Compound  Space group  System  Functional  Mean atomic volume [Å^3/atom]  experiment
rocksalt ScN  Fm-3m, cubic  +2% [001] uniaxial strain  r2SCAN meta-GGA  11.5  unstrained ScN (Fm-3m): volume = 11.46 Å³/atom (diffraction)
bcc Na  -  -  PET-MAD-S 1.6 (machine-learned potential)  37.6  volume = 37.98 Å³/atom (78 K, diffraction)
delta-HfN  -  -  GGA-PBEsol  11.3  volume = 11.53 Å³/atom (diffraction)
MgO  Fm-3m  +1.6% uniaxial strain along [001]  rev-vdW-DF2  9.6  unstrained MgO (Fm-3m): volume = 9.31 Å³/atom (296 K, diffraction)
α-Zr₂N₂S  -  +2% biaxial strain parallel to (0001)  GGA-PBEsol  14.6  unstrained Zr2N2S (P-3m1): volume = 14.43 Å³/atom (diffraction)
Mg3CdAg4  Im-3m  -  PET-OMAD-S (machine-learned potential)  17.8  -
NaCl-type CaTe  -  -  AM05  31.6  volume = 31.93 Å³/atom (diffraction)
C  Fd-3m, cubic  -  PBE+D4  5.7  volume = 5.67 Å³/atom (diffraction)
Be₂C  Fm-3m, cubic  under 10 GPa pressure  RPBE  6.7  Be2C (Fm-3m) at ambient pressure: volume = 6.77 Å³/atom (diffraction)
Au  Fm-3m  at 3 GPa  r2SCAN meta-GGA  17.5  Au (Fm-3m) at ambient pressure: volume = 16.96 Å³/atom (diffraction)
phi-AgIn₂  -  +1% biaxial strain parallel to (001)  AM05  22.0  unstrained AgIn2 (I4/mcm): volume = 22.17 Å³/atom (diffraction)
Ti₂VCN₂  I4mm, tetragonal  -  GGA-PBEsol  9.2  -